[PBEsol] tetragonal rutile SnO2(0 0 1), 4.8 Å thick: theoretical VBM–CBM gap = 0.5 eV [measured: bulk SnO2 (rutile, P42/mnm): band gap = 3.7 eV]
[r2SCAN] W2S3O3 (Fmmm): electronic DOS in a window of about ±0.4 eV centered on the Fermi energy = 0.273 states/eV per atom
[PBE] cubic ordered Ta0.25Nb0.75C (Pm-3m): volumetric mass density = 9.357 g cm⁻³, mean nearest-neighbour distance = 2.242 Å, a = 4.483 Å, average distance from Ta to its 6 nearest neighbors = 2.242 Å, average distance from Nb to its 6 nearest neighbors = 2.242 Å
[PBEsol] orthorhombic ordered Ga0.5Al0.5As0.5Sb0.5 (Pmm2), zinc on the gallium site (ZnGa), 1/8 substitution (remark: doubtful): substitutional energy = 0.4 eV
[LDA] GeBi2Te4 (R-3m), Sb substituting for Te (3-fold site), 1 in 16 (remark: doubtful: it includes the strain energy of another functional's geometry): substitutional energy = 0.6 eV
[PBEsol] rhombohedral ordered Sn0.125Si0.375Ge0.5 (R3m) (remark: doubtful): electronic DOS in a window of about ±0.4 eV centered on the Fermi energy = 0.087 states/eV per atom
[LDA] Cu3Pt (Pm-3m): formation energy per atom = -0.1 eV per atom [measured: formation enthalpy = -43.2 kJ/mol, or -0.112 eV per atom]
[PBEsol] orthorhombic ordered Al0.75In0.25P0.5Sb0.5 (Fmm2): mean atomic volume = 26 Å³/atom
[r2SCAN] rhombohedral ordered AlP0.8As0.2 (R3m): theoretical VBM–CBM gap = 1.6 eV
[optB88-vdW] rhombohedral ZnGeN2 (R-3m), lithium on the zinc site (LiZn), 1/7 substitution: theoretical maximum bandgap in the neighbourhood of the Fermi energy = 1.195 eV, theoretical energy gap between occupied and unoccupied states = 0.000 eV [measured: undoped ZnGeN2 (Pna21): band gap = 3.3 eV (approximate value)]
[HSEsol] rock-salt CeTe: theoretical VBM–CBM gap = 0.0 eV
[r2SCAN] Al2Ga2MgZnO8 (Imm2): mean atomic volume = 10 Å³/atom